Calculated properties

1. WS2 in P63/mmc, +2.4% biaxial strain in the (0001) plane: r2SCAN+D3(BJ)-ATM theoretical min. direct gap 1.589 eV; vs observed: unstrained WS2 (P63/mmc): smallest direct gap 1.97 eV (spectroscopic ellipsometry)
2. magnesium sulfide MgS in P6_3mc, No. 186, under 12 GPa pressure: PET-OMat-S (machine-learned potential) atomic volume 19.7 A^3/atom; vs observed: MgS (Fm-3m) at ambient pressure: volume 17.61 Å³/atom (diffraction)